Calculated properties

With r2SCAN+rVV10, we obtain for CuCr2Se4 (C2/m) an E_f of -0.6 eV/atom.
With r2SCAN+U, we obtain for Li5Co3O8 (P2/m) an E_f of -1.7 eV/atom.
With PBE, we obtain for orthorhombic Cs2LiAlSb2 (Ibam, No. 72) an E_f of -0.5 eV/atom.
With r2SCAN+rVV10, we obtain for tetragonal MnSe (P4/nmm, No. 129) an E_f of -0.9 eV/atom. Experimentally, MnSe (Fm-3m) has a formation enthalpy of -160 kJ/mol, or -0.85 eV/atom (powder, vapour decomposition).